Computed values

MgS in P6_3mc, hexagonal, +1% biaxial strain in the (0001) plane by DFT (LDA) → volume 23 Å³/atom; vs lab value: unstrained MgS (Fm-3m): volume = 17.61 Å³/atom (diffraction)
Nd2OsFe6Ge4 in R-3m by DFT-PBE → lattice constant a 3.895 Å, lattice constant c 53.36 Å
Pb3Si5 in Pmm2, orthorhombic, +2% biaxial strain in the (001) plane by r2SCAN+rVV10 (remark: doubtful) → energy relative to the unstrained cell 5.295 meV/atom
thortveitite-type In2Ge2O7 in C2/m, monoclinic, +3.6% biaxial strain in the (010) plane by DFT-PBE → energy relative to the unstrained cell 18.64 meV/atom, mean in-plane stress, positive in tension 6.344 GPa
kagome LuMn6Sn6, +2% biaxial strain in the (0001) plane by DFT-PBE → volume 18 Å³/atom
Sn2Pt2S4Te3Se, sheet by DFT-r2SCAN (remark: doubtful: the gap is so narrow that the bands may be crossed or inverted) → theoretical band gap 0.1 eV
MoO3, sheet, +0.5% uniaxial strain in its plane, at right angles to a shortest lattice vector by HSE03 → theoretical band gap 3.0 eV
SnSi4C3Ge2 in P3m1, trigonal by rev-vdW-DF2 → density of states within about 0.2 eV of the Fermi level 0.220 states/eV per atom